With PBE+D3(BJ), we obtain for TiMoSe4 (titanium molybdenum selenide) (space group #187) a cell volume per atom of 20.3 Å^3/atom.
With PBEsol, we obtain for SnGe2C3 (space group Imm2) a cell volume per atom of 13.1 Å^3/atom.
Calculations on intermetallic Li8Na4HgPb3 (space group #221) with PBEsol yield a cell volume per atom of 20.9 Å^3/atom.
Calculations on Al4P3Sb (space group #8) with GFN1-xTB (tight binding) yield a cell volume per atom of 22.1 Å^3/atom.
With PET-OMAD-S (machine-learned potential), we obtain for HfPdSi (hafnium palladium silicide) (space group #62) a cell volume per atom of 15.8 Å^3/atom. As measured, it has a volume of 16.05 Å³/atom (diffraction).
Calculations on CdI2-type MgCl2 with SevenNet-0+D3(BJ) (machine-learned potential) yield a cell volume per atom of 22.5 Å^3/atom. In the lab, it shows a volume of 22.68 Å³/atom (diffraction).
With MACE-MPA-0 (machine-learned potential), we obtain for AlCu (space group R-3m) a cell volume per atom of 13.9 Å^3/atom. In experiments on AlCu (C2/m), the volume is 14.03 Å³/atom (diffraction).
Calculations on Y2LuScO6 (yttrium lutetium scandium oxide) (space group #146) with PBEsol yield a cell volume per atom of 14.4 Å^3/atom.